Compound, Symmetry, experiment, Functional, Result
KAgSe (potassium silver selenide), #129, volume = 25.84 Å³/atom (diffraction), r²SCAN, volume 26.1 Å³/atom
intermetallic GdCoIn₅, #123, -, r²SCAN, bulk modulus 75 GPa
RbMgP, P4/nmm, -, GGA-PBE, volume 27.4 Å³/atom
Cs2PbI4, I4/mmm, -, r2SCAN+rVV10, ρ_calc 4.41 g/cm3; energy relative to competing phases 53 meV/atom; cohesive energy Ec 2.81 eV atom⁻¹
TbAu2Si2, I4/mmm, -, r²SCAN, volume 18.4 Å³/atom
ScNbB₃ (scandium niobium boride), #63, -, r²SCAN, bulk modulus 230 GPa
CsBr2F, P4/mmm, -, HSE06, calculated direct gap Eg^dir 3.15 eV
Mn₂NiGaC (manganese nickel gallium carbide), #123, -, r²SCAN, ρ_calc 7.04 g/cm3; energy relative to competing phases 114 meV/atom; cohesive energy Ec 4.44 eV atom⁻¹; DOS(EF) 0.54 per eV per atom